When Ta3Cu in Pm-3n is calculated with LDA, the mean atomic volume is 16 Å3/atom. When Ba4SbTe2I in I4/mmm is calculated with MS-PBEl, the mean atomic volume is 46 Å3/atom. We ran PBEsol on BaSr2Tl3S3Cl3 in Cm and found that its mean atomic volume is 31 Å3/atom. When SrAg5 in P6/mmm (biaxial ε∥ = -3%, (11-20) plane) is calculated with PBEsol, the mean atomic volume is 20 Å3/atom. Experiment gives unstrained SrAg5 (P6/mmm) a volume of 21.29 Å³/atom (diffraction). When Zr2PtNiGe2 in P-4m2 is calculated with PBEsol, the mean atomic volume is 18 Å3/atom. We ran r2SCAN on AlB2-type NbB2 in P6/mmm and found that its mean atomic volume is 9 Å3/atom. When B7P2As3Sb2 in R3m (biaxial ε∥ = +3.6%, (11-20) plane) is calculated with GFN1-xTB (tight binding), the mean atomic volume is 15 Å3/atom. We ran PBEsol on CuPb2As3 in Cc (biaxial ε∥ = +3%, (010) plane) and found that its mean atomic volume is 28 Å3/atom.